DFT results

CaMg2Sb2 in P-3m1, (10-11) surface, 7.1 Å film / rSCAN / electron affinity 3.78 eV
ThCr2Si2-type BaZn₂As₂ / AM05 (remark: doubtful) / electronic DOS in a window of about ±0.2 eV centered on the Fermi energy 0.048 states/eV per atom
intermetallic RhPt in R3̄m, #166 / PET-OMAD-S (machine-learned potential) / cell volume per atom 14.2 Å³ per atom
niobium oxide Nb₂O₅ in Pmmn, #59, (010)-oriented surface, 12.9 Å slab / PBE / electron affinity 4.52 eV [expt.: Nb2O5 (phase not stated): electron affinity = 4.25 eV (from conduction band minimum versus vacuum)]
Li₃SbS₃ in R3̄, #148 / HSE03 / computed band gap 2.59 eV
tantalum tungsten silicide TaW₃Si₈ in Fmmm, #69, Ga(Si) (next to 5 Si and 5 W), substitution level 1/16 / WC / electronic DOS in a window of about ±0.4 eV centered on the Fermi energy 0.256 states/eV per atom
mercury phosphide HgP₄ in P2₁/c, #14, S(P) (next to 2 P), substitution level 1/24 / PBEsol (remark: doubtful: it relaxed to a cell whose proportions differ from the given one's by over 8%) / substitution energy 0.46 eV
ZrTiS4 in P21/m, (010) surface, 3.7 Å film / PBE (remark: doubtful: it includes the strain energy of another functional's geometry) / E_surf 0.16 J/m²
CSi₃ in Pm, #6, In(Si) (site 9 of 9), substitution level 1/18 / PBEsol / substitution energy 0.58 eV
vanadium tantalum sulfide VTaS₄ in Cmmm, #65 / PBE / computed band gap 0.00 eV
In₃PAsSb in Cm, #8, (010)-oriented surface, 8.9 Å slab / WC / ionisation energy 4.81 eV
CsSb₂S₄ in P1̄, #2, neutral Va(Sb) (site 2 of 2), 28-atom cell, chemical potentials of the pure elements / vdW-DF-cx (remark: doubtful: it includes the strain energy of another functional's geometry) / defect formation enthalpy ΔHf 3.11 eV
ordered LiCl₀.₅I₀.₅ in R3̄m, #166, (112̄0)-oriented surface, 4.0 Å slab / HSE06 / electron affinity 1.85 eV
LaCuOS in P6̄m2, #187, (112̄0)-oriented surface, 4.0 Å slab / PBE / computed band gap 2.11 eV [expt.: bulk LaCuOS (tetragonal layered LaCuOS-type, P4/nmm): band gap = 3.14 eV (powder, optical absorption edge)]
palladium silicide PdSi in P2₁3, #198, (001)-oriented surface, 9.8 Å slab / r2SCAN / electron work function 4.65 eV
vanadium tin oxide VSn₃O₈ in Immm, #71 / LAK / maximum spin magnetic moment on a single atom 1.013 Bohr magnetons